DFT results

Compound, Space group, Case, Theory, Remark, Result, experiment
hexagonal Ag1 Dy1 Si1(10-10) surface, #189, thickness t = 6.0 Å, DFT-PBEsol, -, work function 3.04 eV, -
monoclinic Li4 S1 Se5 Si2, #8, -, DFT (LDA), -, electron effective mass 0.50 m_e, -
tetragonal Cu4 Sc1 Y5, #123, "neutral Sc-on-Cu antisite defect (site 1 of 2), cell size N_atoms = 40", DFT-r2SCAN, -, mean outward shift of the defect site's first shell of neighbours 0.133 Å; largest shift of a host atom 0.281 Å, -
Zn3S2Te, P3m1, "(11-20) surface, 7.9 Å film", DFT-HSE06, -, theoretical smallest direct gap 2.789 eV, -
L12 TiPt3, Pm-3m, -, rev-vdW-DF2, -, density of states within about 0.4 eV of the Fermi level 0.791 states/eV per atom, -
orthorhombic Br1 O2 U1, #63, "nanosheet, thickness 1 layer", rev-vdW-DF2+U, -, ionization potential 7.57 eV, -
tetragonal Ga3 In4 N7, #119, "N-site As (site 1 of 4), 7.14% As substitution", r2SCAN50, -, theoretical widest gap near the Fermi level 2.905 eV; theoretical gap between filled and empty levels 2.905 eV, -
AuAg2Sn, P4/mmm, "neutral Au-on-Ag antisite, 32-atom cell, from the pure elements", DFT-r2SCAN, -, formation energy 0.00 eV, -
U2PtC2, I4/mmm, "(110) surface, 9.8 Å film", DFT-r2SCAN, -, theoretical band gap 0.00 eV, "bulk U2PtC2 (tetragonal, I4/mmm): band gap = 0 eV (a metal, no gap)"
orthorhombic Co1 La1 Pd1 Sb2, #67, "Co-site Mn, sublattice concentration 1/6", DFT-PBEsol, -, substitution energy 1.03 eV, -
hexagonal Au1 Cu6 Sn5, #187, "neutral missing Sn atom (site 3 of 3), 36-atom cell, μi = μi(pure element)", DFT-r2SCAN, -, formation energy 1.61 eV, -
wurtzite-derived Zn2PN3, -, "Zn-site Sn, sublattice concentration 1/12", DFT-HSE06, -, lattice constant a 9.437 Å; lattice constant b 5.535 Å; lattice constant c 4.970 Å; mean distance from the doped site to its 4 nearest neighbours 2.325 Å; change in volume per atom 3.200 %, -
tetragonal Al3 Ru2, #139, -, PBEsol+DMFT, -, largest lasting moment of a d shell in the paramagnet 0.000 μB; largest instantaneous moment of a d shell 1.364 μB, -
Nb1 S6 Sn2, -, nanosheet, DFT-HSE06, -, work function 6.14 eV, -
hexagonal Co3 Fe1 Y2(10-10) surface, #194, thickness t = 4.4 Å, DFT-HSE06, -, theoretical band gap 0.00 eV, -
Ge3Si11C2, P1, "B substituting for C (next to 4 Si), 1 in 4", GFN1-xTB (tight binding), -, density of states within about 0.4 eV of the Fermi level 0.179 states/eV per atom, -
hexagonal Fe2 Lu1, #194, -, DFT-HSE06, -, density of states within about 0.4 eV of the Fermi level 0.650 states/eV per atom; spin polarisation near the Fermi level -62.30 %; largest spin moment on one atom 2.689 μB, "Fe2 Lu1 (Fd-3m): ordered moment = 1.69 μB (polycrystal, for Fe, 4.2 K, 57Fe spin-echo NMR)"
tetragonal Fr1 Li1 O4 W1, #82, -, DFT-PBEsol, -, theoretical widest gap near the Fermi level 4.526 eV; theoretical gap between filled and empty levels 4.526 eV, -
tetragonal Ga2 S3, #109, "Ga-site Ge, sublattice concentration 1/16", DFT-HSE06, -, theoretical widest gap near the Fermi level 1.633 eV; theoretical gap between filled and empty levels 0.991 eV; net spin moment of the cell 1 μB; largest spin moment on one atom 0.190 μB, undoped Ga2 S3 (Cc): band gap = 3.2 eV
2H-NbSe2, P63/mmc, "neutral Nb vacancy, 24-atom cell, Se-rich", DFT (LDA), doubtful: it includes the strain energy of another functional's geometry, formation energy 1.89 eV, -
Ca4Zr3TaN8, R-3m, -, DFT-PBEsol, -, density of states within about 0.4 eV of the Fermi level 0.127 states/eV per atom, -
tetragonal Ba1 Co2 N2, #140, "N-site O, sublattice concentration 1/12", SOGGA11, -, substitution energy -1.02 eV, -
RuPt4Pd3, I4/mmm, -, MACE-MPA-0 (machine-learned potential), -, bulk modulus 221 GPa, -
orthorhombic Al8 Co2 Fe1(001) surface, #71, thickness t = 10.6 Å, MACE-MPA-0 (machine-learned potential), not the ground state, surface energy 1.69 J/m2, -
monoclinic Al1 In3 N3 P1, #8, -, DFT-PBEsol, -, theoretical smallest direct gap 0.291 eV, -
tetragonal Al8 Co3 Mn1 Ni4, #139, -, DFT-PBEsol, -, density of states within about 0.4 eV of the Fermi level 0.528 states/eV per atom; spin polarisation near the Fermi level 3.56 %; largest spin moment on one atom 0.301 μB; energy of mixing from MnNiAl2 and CoNiAl2 in the P4/mmm structure 1.596 meV/atom; shear modulus (Hill average) 99.28 GPa; Young's modulus (Hill average) 251.7 GPa, -
tetragonal Bi4 Sc4 Se1 Te3, #107, -, DFT-r2SCAN, doubtful: the cell and its end members may not have kept one structure, energy of mixing from ScBiTe and ScBiSe in the P4/nmm structure 13.17 meV/atom, -
AlB2-type TaB2, P6/mmm, "Nb substituting for Ta, 1 in 8", DFT-r2SCAN, -, density of states within about 0.4 eV of the Fermi level 0.300 states/eV per atom, -
Co2Ni8Zn, C2/m, -, DFT-PBEsol, -, formation energy -0.05 eV/atom, -
trigonal Na2 O3 S1, #147, "neutral missing Na atom (site 3 of 3), cell size N_atoms = 36", r2SCAN0, -, theoretical widest gap near the Fermi level 4.542 eV; theoretical gap between filled and empty levels 2.919 eV; net spin moment of the cell 1 μB; largest spin moment on one atom 0.147 μB, -
chalcopyrite CdSiAs2, #122, "Si-site Ag, sublattice concentration 1/8", DFT-HSE06, -, theoretical widest gap near the Fermi level 0.868 eV; theoretical gap between filled and empty levels 0.000 eV, undoped CdSiAs2 (I-42d): band gap = 1.6 eV
cubic Co1 Ir7, #225, "Co-site Al, sublattice concentration 1/4", MACE-MPA-0 (machine-learned potential), -, substitution energy -1.83 eV, -